Computed values

PBEsol gives orthorhombic Ti2N2O (No. 36) a V/N of 16.3 Å³ per atom. PET-MAD-S 1.6 (machine-learned potential) gives orthorhombic platinum monosilicide (No. 62) a V/N of 15.2 Å³ per atom. In experiments on it, the volume is 14.95 Å³/atom (diffraction). PBE gives TaNbCN (Pmn21) a V/N of 11.2 Å³ per atom. PW91 predicts that rhombohedral PbFe2SnO6 (No. 146) has a calculated smallest direct gap of 0.649 eV.